DFT results

When hcp copper ((112̄0) in-plane biaxial strain of -2.4%) is calculated with GFN1-xTB (tight binding), the strain energy is 4.061 meV atom⁻¹ and the average in-plane stress (σ_xx + σ_yy)/2 (tensile > 0) is -2.104 GPa.

When Ag1 In2 Ni1 (F4̄3m) is calculated with PET-OMat-S (machine-learned potential), the cell volume per atom is 18.6 Å3/atom.

When ordered Sn₀.₂₅Ge₀.₇₅ (P3m1) (+0.5% uniaxial strain parallel to [0001]) is calculated with GFN1-xTB (tight binding), the cell volume per atom is 26.3 Å3/atom.

We ran HSE06@PBE on HfZrO4 (Cmmm) (+0.8% uniaxial strain along [001]) and found that its calculated band-gap energy is 5.66 eV.

When double perovskite Ba₂CoMoO₆ (under 5 GPa) is calculated with DFT (r2SCAN), the electronic density of states near the Fermi level (within about 0.2 eV) is 0.445 states/eV per atom, the spin polarisation in the vicinity of the Fermi level is -100 % and the largest on-site spin moment is 2.717 μB. When Ba2CoMoO6 (Fm-3m) at ambient pressure is measured, the ordered moment is 2 μB (for Co, 4 K, neutron diffraction).

We ran DFT-PBE on Ag3 Ni3 Sn2 (P4̄m2) ((110) in-plane biaxial strain of -2%) and found that its unit-cell edge length a is 4.366 Å, its lattice parameter c is 6.677 Å, its volumetric mass density is 9.633 g/cc, its average nearest-neighbor distance is 2.704 Å, its smallest first-neighbour distance of silver is 2.709 Å and its longest Ag bond length in the first coordination shell is 3.338 Å.

We ran DFT-PBE on CsGaS₂-mC16 (+0.5% uniaxial strain parallel to [010]) and found that its longest S bond length in the first coordination shell is 2.326 Å and its ⟨ε_⊥⟩ is -0.130 %.

We ran Tersoff (force field) on wurtzite gallium nitride (+1% uniaxial strain parallel to [112̄0]) and found that its lowest optical phonon frequency at Γ (imaginary shown as negative) is 152.6 cm-1.

When YMn3CoB (P6/mmm) is calculated with DFT-PBE, the unit-cell edge length a is 5.102 Å and the lattice parameter c is 7.028 Å.

When YTaO₄ (yttrium tantalate) (I4̄m2) is calculated with GW (G₀W₀@PBE), the calculated band-gap energy is 3.94 eV. As measured, YTaO4 (phase not stated) has an optical gap of 5.0 eV (luminescence excitation spectrum).

We ran DFT-PBEsol on Co3 Ge4 Ni4 (P3m1) ((112̄0) in-plane biaxial strain of -0.5%) and found that its unit-cell edge length a is 3.910 Å, its lattice parameter c is 9.766 Å, its volumetric mass density is 8.973 g/cc, its average nearest-neighbor distance is 2.330 Å, its smallest first-neighbour distance of cobalt is 2.258 Å and its longest Co bond length in the first coordination shell is 2.602 Å.

When C1 O6 Si2 (C2) ((001) in-plane biaxial strain of -1%) is calculated with DFT (LDA), the directionally averaged hole effective mass (harmonic mean) is 2.857 m0, the strain energy is 1.297 meV atom⁻¹ and the average in-plane stress (σ_xx + σ_yy)/2 (tensile > 0) is -1.645 GPa.

We ran WC on MgSnN₂ (magnesium tin nitride) (P3m1) ((0001) in-plane biaxial strain of -2%) and found that its cell volume per atom is 14.1 Å3/atom.

We ran DFT-PBE on PbHgSTe (P4/mmm) and found that its electronic density of states near the Fermi level (within about 0.2 eV) is 0.350 states/eV per atom.

When Pb2SSe (Pmm2) is calculated with PET-MAD-S 1.6 (machine-learned potential), the cell volume per atom is 28.3 Å3/atom.

We ran DFT (LDA) on Hf3SnO8 (Amm2) (+1.2% biaxial strain in the (001) plane) and found that its cell volume per atom is 10.9 Å3/atom.